Computed values

## cubic boron arsenide (F-43m, No. 216), (110) face, 15.2 Å film
LAK results
electron affinity χ: 4.64 eV

## β-gallium(II) sulfide (P6_3/mmc, No. 194), freestanding sheet, 2 layers
DFT (LDA) results
electron affinity χ: 3.97 eV

## As1 Ga1 In1 Sb1 (R3m, No. 160), (11-20) face, 8.8 Å film
PBEsol+D3(BJ) results
electron affinity χ: 4.04 eV

## O6 Sn1 Sr2 Ti1 (I4/m, No. 87), (100) face, 5.7 Å film
DFT-PBEsol results
electron affinity χ: 2.56 eV

## Bi1 Ga1 I1 In1 (P6_3mc, No. 186), (10-10) face, 13.2 Å film
PBE+D3 results
electron affinity χ: 4.54 eV

## Pb6S5Se (C2/m), (100) surface, 19.2 Å film
DFT-PBE results
electron affinity χ: 4.01 eV

## Mo3S4Se2, sheet
PBE0@PBE results
remark: doubtful
electron affinity χ: 3.21 eV

## ordered Ge0.5Si0.5O2 (P2_1/c, No. 14), (001) face, 4.7 Å film
vdW-DF-cx results
electron affinity χ: 4.00 eV

## Ge1 N4 Si2 (P2_1/m, No. 11), (010) face, 5.9 Å film
PBE0@PBE results
electron affinity χ: 3.71 eV

## 3R-molybdenum disulfide, freestanding sheet, 2 layers
PBE0@PBE results
remark: doubtful
electron affinity χ: 3.48 eV
measured: MoS2 (P63/mmc): electron affinity = 4 eV

## tin disulfide (SnS2) (Fd-3m, No. 227), (001) face, 7.9 Å film
DFT-PBE results
electron affinity χ: 5.02 eV
measured: SnS2 (2H polytype, hexagonal layered, P-3m1): electron affinity = 4.16 eV (single crystal, (001) face, 300 K, IPES and XPS secondary electron cut-off)

## C1 Ge2 Si1 (R3m, No. 160), (11-20) face, 3.5 Å film
DFT (LDA) results
electron affinity χ: 4.36 eV

## Ge5 P6 Si1, freestanding sheet
DFT-PBE results
electron affinity χ: 4.15 eV

## Bi1 Sb3 Se6, neutral bismuth-on-antimony antisite defect (site 1 of 3) in a sheet, 20-atom cell
HSE03 results
electron affinity χ: 4.78 eV

## h-MgO (P63/mmc), (10-10) surface, 9.1 Å film
DFT-PBE results
electron affinity χ: 2.25 eV
measured: MgO (Fm-3m): electron affinity = 1 eV

## wurtzite indium nitride (P6_3mc, No. 186), (11-20) face, 7.1 Å film
MS2 results
electron affinity χ: 4.83 eV
measured: InN (P63mc): electron affinity = 5.7 eV

## Mg2Cd2I5Cl3, sheet
HSE06@PBE results
electron affinity χ: 3.59 eV

## 1T-HfS2 (P-3m1), sheet, 1 layer
HSE06@PBE results
electron affinity χ: 4.76 eV

## Al2 As1 In1 Sb2 (P3m1, No. 156), (11-20) face, 4.4 Å film
DFT (LDA) results
electron affinity χ: 3.75 eV

## rock-salt PbTe (Fm-3m), (001) surface, 9.7 Å film
rev-vdW-DF2 results
electron affinity χ: 3.91 eV
measured: PbTe (Fm-3m): electron affinity = 4.6 eV

## GaAl3PAs3 (Cm), (010) surface, 10.0 Å film
PBEsol+D3(BJ) results
electron affinity χ: 4.45 eV

## galena (lead sulfide) (Fm-3m, No. 225), (110) face, 8.5 Å film
DFT (LDA) results
electron affinity χ: 3.65 eV
measured: PbS (Fm-3m): electron affinity = 4.6 eV (300 K)

## Ga2 Ge2 O7 (C2/c, No. 15), (001) face, 13.9 Å film
HSE06@PBE results
electron affinity χ: 4.29 eV

## sodium hexafluoroarsenate (NaAsF6), film, in (001) orientation,, about 8 Å thick (on the ordered crystal's own axes), with Cl for the outermost F
DFT-PBEsol results
electron affinity χ: 4.49 eV